Simulation summary

Compound	Space group	Case	observed	Functional	Remark	ω_max(Γ) [cm^-1]
AlInN2	P-4m2	on the lattice of ScInN2	-	PET-OMat-S+D3(BJ) (machine-learned potential)	without LO-TO splitting	514
AsSbSeTe2	-	freestanding sheet	-	GGA-PBE	without LO-TO splitting	197
GaAlP2	P-4m2	-	-	GFN1-xTB (tight binding)	without LO-TO splitting	370
Al4C2Si	R3m	-	-	PET-MAD-S 1.6 (machine-learned potential)	without LO-TO splitting	826
CuAu-ordered Ga2SbAs	-	-0.8% biaxial strain in the (100) plane	-	PET-OMat-S (machine-learned potential)	without LO-TO splitting	235
PbSnO2	P4/nmm	-1.6% biaxial strain in the (001) plane	-	PET-OMAD-S+D3(BJ) (machine-learned potential)	without LO-TO splitting	512
zirconium silicon sulfide	P4/nmm	-2.4% biaxial strain in the (001) plane	unstrained ZrSiS (tetragonal PbFCl-type, P4/nmm): highest zone-centre phonon 347 cm⁻¹ (single crystal, 300 K, Raman spectroscopy)	GGA-PBEsol	without LO-TO splitting	411
CuPt-ordered InAlP2	R3m	-	-	GGA-PBEsol	without LO-TO splitting	418
Nb4Al3C6	P63/mmc	-	-	MACE-MPA-0 (machine-learned potential)	without LO-TO splitting	824
RbBiO2	C2/c	-	-	r²SCAN	without LO-TO splitting	554
Na3As-type sodium antimonide	-	+0.75% biaxial strain in the (0001) plane	-	GGA-PBEsol	without LO-TO splitting	203
fluorite-type CoSi2	Fm-3m	+1.2% biaxial strain in the (001) plane	-	GGA-PBE	without LO-TO splitting	337
YbMg2Sb2	P-3m1	+0.75% biaxial strain in the (0001) plane	-	GGA-PBEsol	without LO-TO splitting	237
diamond-cubic germanium	Fd-3m	-	highest zone-centre phonon 301 cm⁻¹ (Raman spectroscopy)	GGA-PBE	without LO-TO splitting	277
2H-SiGe	-	-4.5% uniaxial strain along [11-20], other dimensions held	Si0.5Ge0.5 (diamond-type random alloy, Fd-3m): highest zone-centre phonon 490 cm⁻¹ (film, 300 K, Raman scattering)	GFN1-xTB (tight binding)	without LO-TO splitting	366
ZrMoS4	P-6m2	-1.6% biaxial strain in the (0001) plane	-	GFN1-xTB (tight binding)	doubtful: it relaxed to a cell whose proportions differ from the given one's by over 8%; without LO-TO splitting	378